HfNCl (R-3m): calculated and measured properties

Band gap
- calculated, vdW-DF-C09: 2.05 eV
- calculated, GGA-PBEsol: 2.18 eV
- calculated, GGA-PBE: 2.21 eV
- calculated, rev-vdW-DF2: 2.15 eV
- calculated, HSE: 3.22 eV
- calculated, GW (G₀W₀@r2SCAN): 3.57 eV
- calculated, r2SCANh: 3.18 eV
- calculated, r²SCAN: 2.54 eV
- calculated, r2SCAN+D4: 2.51 eV
- calculated, LDA: 2.11 eV
- calculated, DD-r2SCANH with spin-orbit coupling: 3.84 eV
- calculated, optB88-vdW: 2.09 eV
- calculated, LDA (VWN): 2.07 eV
- calculated, PBE+D3(BJ): 2.18 eV
- lab: 3.5 eV (β, indirect, approximate)

Direct gap
- calculated, GGA-PBE: 2.50 eV
- calculated, rev-vdW-DF2: 2.50 eV
- calculated, HSE06+D3: 3.65 eV
- calculated, r2SCAN+rVV10: 2.87 eV
- calculated, GW (G₀W₀@r2SCAN): 3.86 eV
- calculated, r2SCAN+D3(BJ): 2.89 eV
- calculated, r²SCAN: 2.87 eV
- calculated, HISS+SOC: 4.13 eV
- calculated, HSE: 3.64 eV
- calculated, evGW0 from r2SCAN: 4.03 eV
- calculated, GGA-PBEsol: 2.46 eV
- calculated, r2SCANh: 3.63 eV
- calculated, LDA: 2.46 eV
- calculated, PBE+D3(BJ): 2.53 eV
- lab: 4.0 eV (smallest direct gap, powder, optical spectroscopy)